DFT results

formula, symmetry, method, remark, volume [Å³/atom], measured
HfMgO12Sc6, C2, DFT (PBE), -, 14.2, -
Sb2Se2Te, R3m, PBE+D3(BJ), -, 27.9, volume 28.79 Å³/atom (diffraction)
TiSi, Cmmm, DFT (PBEsol), -, 14.2, -
Mg2O3Zn, Immm, rigid-ion Morse (force field), -, 9.4, -
S2SeSn3, Fmmm, MACE-MPA-0 (machine-learned potential), -, 26.0, -
Ag2Cr3S2Se4Te, P3, DFT (PBEsol), -, 18.2, -
tungsten(IV) sulfide, P63/mmc, r2SCAN+rVV10, -, 18.1, volume 17.68 Å³/atom (diffraction)
AlN2Sc, P4/mmm, PET-MAD-S 1.6 (machine-learned potential), -, 10.0, -
K2Na3CuSb2, R3m, PBE+D3(BJ), -, 28.3, -
INa3S, Pm-3m, PET-OMAD-S (machine-learned potential), -, 29.1, -
CdP2SnS6, R-3, rev-vdW-DF2, -, 23.1, -
Al12As9PSb2, Pm, DFT (PBE), -, 24.3, -
Cd2SSe, R3m, DFT (PBEsol), -, 26.5, -
Cr3S4, C2/m, PET-OMat-S (machine-learned potential), not the ground state, 16.5, volume 15.71 Å³/atom (diffraction)
Cd3Te4Zn, P-43m, PET-OMat-S (machine-learned potential), -, 34.6, -
Cd8Se7Te, P3m1, DFT (PBEsol), -, 29.4, -